Computed values

crystal, symmetry, case, method, result, expt.
CoSn2, I4/mcm, -0.8% biaxial strain in the (100) plane, r²SCAN, "density of states within about 0.2 eV of the Fermi level 0.437 states/eV per atom; energy relative to the unstrained cell 1.854 meV/atom; mean in-plane stress, positive in tension -2.107 GPa", -
Hf5TeS3, "Cm, monoclinic", -, r²SCAN, volume 20 Å³ per atom, -
C3H9ClSi, "P2_1/m, monoclinic", -, r²SCAN+D3(BJ), electron effective mass 0.54 electron masses, -
ZnTaNi2, "P4/mmm, tetragonal", -, SevenNet-l3i5 (machine-learned potential), formation energy -0.2 eV per atom, -
AgH4WNTe4, "I-4, tetragonal", -, LDA, hole mass (harmonic mean over directions) 0.528 m_e, -
RhAlCu2, Pmm2, -3% biaxial strain in the (001) plane, HSE, calculated band gap 0.0 eV, -
Ir4Co, "R-3m, rhombohedral", -, MACE-MPA-0 (machine-learned potential), volume 14 Å³ per atom, -
Ba2InSbP, P21/m, -, r²SCAN, volume 36 Å³ per atom, -
SrO2, Pa-3, -, r²SCAN, volume 16 Å³ per atom, SrO2 (I4/mmm): volume = 13.76 Å³/atom (diffraction)
GeMn2F6, "P-31m, trigonal", -, GGA-PBEsol, volume 14 Å³ per atom, -
LaFeO3, R-3c, spins up-down-up-down, GGA-PBEsol, density of states within about 0.4 eV of the Fermi level 0.922 states/eV per atom, -
Pt2Al, "Pnma, orthorhombic", +2.4% (010) biaxial strain, r²SCAN, lattice constant a 5.544 Å; lattice constant b 3.968 Å; lattice constant c 8.132 Å; density 15.49 g/cm³; mean distance to the nearest neighbour 2.554 Å; shortest distance from Al to its first shell of neighbours 2.544 Å, -
Hf4GaS8, F-43m, -, AM05, density of states within about 0.4 eV of the Fermi level 0.401 states/eV per atom, -
CrAs2, P63/mmc, -, mBEEF, volume 17 Å³ per atom, -
NaCu2LaP2, "P-3m1, trigonal", -, PBEsol+D3(BJ), density of states within about 0.2 eV of the Fermi level 0.137 states/eV per atom, -
AlBNSb, "P3m1, trigonal", external pressure of 2 GPa, rev-vdW-DF2, volume 15 Å³ per atom, -